Simulation summary

With PET-OMat-S (machine-learned potential), we obtain for Cr2AsBr2I in Pmm2 (remark: doubtful: it includes the strain energy of another functional's geometry) an E_f of -0.4 eV atom⁻¹.
With GGA-PBEsol, we obtain for Be1 Cd1 Cl1 N1 in P3m1, No. 156 (remark: without LO-TO splitting) a top zone-centre optical mode of 1096 1/cm.
With optB86b-vdW, we obtain for S8 Sn1 Zr3 in Imm2, No. 44 a D(E) averaged from about 0.4 eV below to about 0.4 eV above EF of 0.231 states/eV per atom.
Calculations on ScTaCl8 in P2 (+2% biaxial strain in the (001) plane, other dimensions held) with PBE+D3(BJ) yield a lowest zone-center optical phonon frequency (negative if imaginary) of 38.30 1/cm and a ⟨ε∞⟩ of 3.383.
Calculations on As1 Ni1 Se1 in P2_13, No. 198 (at 8 GPa) with GGA-PBE yield a unit-cell parameter a of 5.748 angstrom, a density of 7.434 g/cm³, an average nearest-neighbor distance of 2.380 angstrom, a shortest As–neighbor distance in the first coordination shell of 2.370 angstrom, a longest As–neighbour distance in the first coordination sphere of 2.473 angstrom and a relative change in volume ΔV/V0 of -6.488 %. Experimentally, As1 Ni1 Se1 (P213) at ambient pressure has a = 5.847 Å (diffraction). Experimentally, As1 Ni1 Se1 (jolliffeite, Pa-3) at ambient pressure has a density of 7.1 g/cm³ (calculated from X-ray cell).
Calculations on ZrSn3Se8 in P-3m1 (-1.5% biaxial strain in the (0001) plane) with rVV10 yield a mean atomic volume of 26 Å³ per atom.
Calculations on CoPd in R-3m (+1.5% biaxial strain in the (10-10) plane) with GGA-PBEsol yield a net spin moment of 1.1 μB/atom. In experiments on unstrained CoPd (phase not stated), the saturation moment per atom is 1.16 μB.
With HSE06@PBE, we obtain for F3 Mg1 Rb1 in Pm-3m, No. 221 (on the lattice of CsMgF3) a calculated smallest direct gap of 8.667 eV.
With LDA, we obtain for cubic Sc2O3 a CBM effective mass of 1.09 m_e.
With GGA-PBEsol, we obtain for Mo1 Nb1 Si6 W1 in Fmm2, No. 42 a unit-cell parameter a of 4.551 angstrom, a b-axis length of 7.931 angstrom, a lattice parameter c of 13.65 angstrom, a density of 7.295 g/cm³, an average nearest-neighbor distance of 2.614 angstrom and a shortest Si–neighbor distance in the first coordination shell of 2.605 angstrom.
With optB88-vdW, we obtain for ReNi2Zn in Pmmm a mean atomic volume of 12 Å³ per atom.
With PET-OMat-S (machine-learned potential), we obtain for B2 CoTi in Pm-3m (remark: without LO-TO splitting) a top zone-centre optical mode of 219 1/cm.
With PET-OMAD-S (machine-learned potential), we obtain for C2 Mo1 Ta2 V1 in P3m1, No. 156 an E_f of -0.5 eV atom⁻¹.
Calculations on B10 Mn1 Zr2 in Pbam, No. 55 with GGA-PBE yield a mean atomic volume of 10 Å³ per atom.
Calculations on ordered NbS1.25Se0.75 in P3m1, No. 156 (+3% biaxial strain in the (0001) plane) with PBE+D3(BJ) (remark: doubtful) yield a D(E) averaged from about 0.4 eV below to about 0.4 eV above EF of 0.715 states/eV per atom.
Calculations on Sn2Ge5C in P3m1 with MACE-MPA-0 (machine-learned potential) yield a C44 of 29.52 GPa, a VRH Poisson's ratio of 0.291, an empirical-model Hv of 4.714 GPa, a longitudinal acoustic velocity (polycrystalline average) of 4.376 km/s, a transverse elastic wave velocity in the polycrystal of 2.374 km/s and a θD from elastic constants of 277.5 K.
With GGA-PBE, we obtain for C1 O8 Si3 in C2, No. 5 a calculated smallest direct gap of 5.965 eV.
With PW91+SOC, we obtain for N2 Nb1 Ti1 in P4/mmm, No. 123 (on the lattice of HfTiN2) a D(E) averaged from about 0.2 eV below to about 0.2 eV above EF of 0.499 states/eV per atom and a mean Fermi velocity ⟨vF⟩ of 7.418 10⁵ m/s.
With AM05, we obtain for Cr2SbTe in P-6m2 a mean atomic volume of 20 Å³ per atom.
Calculations on Ba2 F2 Ga1 O4 Sc1 in I4/mmm, No. 139 (+1% biaxial strain in the (110) plane) with GGA-PBEsol yield a CBM effective mass of 0.48 m_e.
With HSE06@PBE, we obtain for ordered WS0.25Se1.75 in P3m1, No. 156 (-3% uniaxial strain along [11-20]) a calculated band gap of 1.2 eV.
Calculations on Pb1 S1 Se1 Sn1 in Pm, No. 6 with GW (G0W0 from PBE) yield a calculated band gap of 0.8 eV.
With r²SCAN, we obtain for Ba1 Mo1 O3 in Pm-3m, No. 221 (at 20 GPa) a mean atomic volume of 12 Å³ per atom.
Calculations on C1 Se1 Zn1 Zr1 in P3m1, No. 156 with vdW-DF (remark: doubtful) yield an orientationally averaged effective hole mass (harmonic average) of 0.667 m_e.
Calculations on Fe1 Nb1 O6 Pb2 in P4/mmm, No. 123 (+1.6% biaxial strain in the (001) plane) with r²SCAN yield a mean atomic volume of 13 Å³ per atom.
Calculations on PtCuAl2 in P2/m (-3% biaxial strain in the (001) plane) with GGA-PBEsol yield a mean atomic volume of 14 Å³ per atom.
Calculations on Ag1 O2 in Cmcm, No. 63 with PBE+D3(BJ) yield a density of 6.450 g/cm³, an average nearest-neighbor distance of 2.039 angstrom, a unit-cell parameter a of 3.080 angstrom, a b-axis length of 10.29 angstrom, a lattice parameter c of 4.546 angstrom and a ⟨dNN⟩ (Ag site, 4-fold coordination) of 2.040 angstrom.
With GGA-PBEsol, we obtain for Cd2AsF in R-3m (at 10 GPa) a mean atomic volume of 16 Å³ per atom.
Calculations on Ag1 Co1 Nb1 Rh1 in Pmmm, No. 47 with GGA-PBEsol yield a D(E) averaged from about 0.2 eV below to about 0.2 eV above EF of 0.248 states/eV per atom and a mean Fermi velocity ⟨vF⟩ of 3.768 10⁵ m/s.
With r²SCAN, we obtain for TiMoN2 in P-6 (-0.8% biaxial strain in the (0001) plane) a unit-cell parameter a of 5.037 angstrom, a lattice parameter c of 5.689 angstrom, a density of 6.848 g/cm³, an average nearest-neighbor distance of 1.998 angstrom, a shortest Ti–neighbor distance in the first coordination shell of 1.939 angstrom and a longest Ti–neighbour distance in the first coordination sphere of 2.121 angstrom.
Calculations on Al1 As2 In2 P1 in Imm2, No. 44 (+4.5% shear strain between [010] and [001]) with TASK yield a calculated band gap of 1.7 eV.
Calculations on Mg1 S6 Sb2 Ti1 in R3, No. 146 with SevenNet-l3i5 (machine-learned potential) yield a mean atomic volume of 23 Å³ per atom.